Computed values

* gamma-TiAl [#123], under 6 GPa: PET-OMAD-S (machine-learned potential) bulk modulus 129 GPa; vs experiment: TiAl (γ, P4/mmm) at ambient pressure: bulk modulus 110 GPa (298 K)
* Al$_{4}$As$_{3}$Sb [#121]: PBEsol bulk modulus 67 GPa
* cubic Laves phase LaAl$_{2}$ [#227]: PBEsol bulk modulus 71 GPa; vs experiment: bulk modulus 69 GPa
* HfZr$_{2}$CN$_{2}$ [#107]: MACE-MPA-0 (machine-learned potential) bulk modulus 261 GPa
* alpha-KHF$_{2}$, under 8 GPa: PET-OMAD-S (machine-learned potential) bulk modulus 65 GPa; vs experiment: KHF2 (I4/mcm) at ambient pressure: bulk modulus 25.1 GPa (powder)
* HgZnTe$_{2}$ [#156]: PET-OMAD-S (machine-learned potential) bulk modulus 43 GPa
* B1 LiBr, under 5 GPa: PET-OMAD-S (machine-learned potential) bulk modulus 53 GPa; vs experiment: LiBr (Fm-3m) at ambient pressure: bulk modulus 23 GPa (298 K)
* MoPt [#51]: PBEsol bulk modulus 307 GPa
* gamma-VH$_{2}$ [#225]: LDA bulk modulus 201 GPa
* CuAl3 [I4/mmm]: PET-OMAD-S (machine-learned potential) bulk modulus 89 GPa
* cristobalite-type BAsO4 [I-4], +1% biaxial strain in the (001) plane: PBEsol bulk modulus 50 GPa; vs experiment: BAsO4 (I-4): bulk modulus 49 GPa (powder, high-pressure X-ray diffraction)
* Zn$_{2}$STe [#115], +2.4% biaxial strain parallel to (001): PBEsol bulk modulus 57 GPa
* CaCu$_{2}$Si$_{2}$ [#139]: PET-OMAD-S (machine-learned potential) bulk modulus 96 GPa; vs experiment: bulk modulus 93 GPa
* delta-HfN: PBE bulk modulus 272 GPa; vs experiment: bulk modulus 306 GPa (rock salt, from single-crystal elastic constants)
* TlGaSe$_{2}$ [#140]: PBEsol bulk modulus 33 GPa
* WRu$_{2}$Al [#225]: MACE-MPA-0 (machine-learned potential) bulk modulus 300 GPa